DFT results

Within GGA-PBE, YNbN<sub>2</sub> [Cm, #8] is found to have an average volume per atom of 12.4 A^3/atom. Os<sub>2</sub>TaAl [Fm-3m, #225] was studied in r²SCAN, where its average volume per atom equals 14.8 A^3/atom. Within r2SCAN+rVV10, Cs<sub>3</sub>GaI<sub>4</sub> [R3m, #160] (no spin) is found to have an average volume per atom of 45.3 A^3/atom. Within r²SCAN, Pb2ZnF6 [Cmce] is found to have an average volume per atom of 13.7 A^3/atom. Within r²SCAN, CaNd<sub>2</sub>Pd<sub>2</sub> [R-3, #148] is found to have an average volume per atom of 26.2 A^3/atom. rock-salt BaSe [Fm-3m, #225] was studied in r²SCAN, where its average volume per atom equals 36.7 A^3/atom. When it is measured, the volume is 35.94 Å³/atom (diffraction). Within r²SCAN, Li<sub>4</sub>Cu<sub>4</sub>P<sub>3</sub> [P-3m1, #164] is found to have an average volume per atom of 12.8 A^3/atom. Within r²SCAN, CaPdPtSi<sub>2</sub> [I4mm, #107] is found to have an average volume per atom of 18.0 A^3/atom. Within r²SCAN, BaLa4Cu5O13 [P4/m] is found to have an average volume per atom of 12.4 A^3/atom. Within r²SCAN, KLu<sub>2</sub>AgS<sub>4</sub> [R3m, #160] is found to have an average volume per atom of 23.6 A^3/atom. La2IrSn [I4/mmm] was studied in r2SCAN+rVV10, where its average volume per atom equals 26.0 A^3/atom. K<sub>2</sub>SiO<sub>3</sub> [Cmcm, #63] was studied in r²SCAN, where its average volume per atom equals 16.5 A^3/atom. In experiments on K2SiO3 (P21/c), the volume is 16.80 Å³/atom (diffraction). Li2PbSn [Fm-3m] was studied in GGA-PBE, where its average volume per atom equals 21.7 A^3/atom. Within r²SCAN, KNaO2 [P63/mmc] is found to have an average volume per atom of 15.3 A^3/atom. Within r²SCAN, PbO2 [P-3m1] is found to have an average volume per atom of 15.2 A^3/atom. In the lab, PbO2 (P42/mnm) shows a volume of 13.88 Å³/atom (diffraction). ScZnPS [P3m1, #156] was studied in r²SCAN, where its average volume per atom equals 19.3 A^3/atom. Within r²SCAN, LiRhSe<sub>2</sub> [R-3m, #166] is found to have an average volume per atom of 18.4 A^3/atom. Mg<sub>3</sub>PdPt<sub>4</sub> [Pbam, #55] was studied in r²SCAN, where its average volume per atom equals 15.3 A^3/atom. Within r²SCAN, ZrCuAl<sub>5</sub> [P4/mmm, #123] is found to have an average volume per atom of 16.6 A^3/atom. Within GGA-PBE, AcIr2B2 [Fddd] is found to have an average volume per atom of 16.1 A^3/atom. Within r²SCAN, Mg<sub>3</sub>Ir<sub>8</sub>Tl<sub>4</sub>Sn<sub>3</sub> [P4/mmm, #123] is found to have an average volume per atom of 17.7 A^3/atom. Within optB86b-vdW, TlGaF<sub>6</sub> [Pmmm, #47] is found to have an average volume per atom of 12.0 A^3/atom. Within HSE06+D3, MgBe<sub>2</sub>N<sub>2</sub> [R-3m, #166] is found to have an average volume per atom of 8.8 A^3/atom. Measurements on MgBe2N2 (P-3m1) find a volume of 7.70 Å³/atom (diffraction). ZrSe<sub>4</sub>I [Cmc2<sub>1</sub>, #36] was studied in optB86b-vdW, where its average volume per atom equals 28.9 A^3/atom.